Ga7Cs in No. 166, -1% strain applied along the [0001] axis by GGA-PBEsol => mean atomic volume 22.4 A^3/atom [lab value: unstrained Ga7Cs (R-3m): volume = 22.97 Å³/atom (diffraction)]
Nb2Se3 in No. 11, -2.4% strain applied along the [100] axis by PET-OMAD-S (machine-learned potential) => mean atomic volume 19.5 A^3/atom [lab value: unstrained Nb2Se3 (P21/m): volume = 20.02 Å³/atom (diffraction)]
cubic perovskite lanthanum titanium trioxide by LDA+U => mean atomic volume 11.7 A^3/atom [lab value: volume = 12.05 Å³/atom (diffraction)]
TiSiC2 in P63mc by PET-OMat-S (machine-learned potential) => mean atomic volume 11.9 A^3/atom
Fe4RuTi3C2 in No. 127 by GGA-PBE => mean atomic volume 11.1 A^3/atom
1T-PtSe2 in P-3m1 by PBE+D3(BJ) => mean atomic volume 19.8 A^3/atom [lab value: volume = 20.18 Å³/atom (diffraction)]
NiNbSi in No. 216, pressure: 1.5 GPa by revTPSS => mean atomic volume 14.6 A^3/atom
lanthanum yttrium oxide in No. 156, (0001)-plane biaxial strain: +2% by PET-MAD-S 1.6 (machine-learned potential) => mean atomic volume 15.2 A^3/atom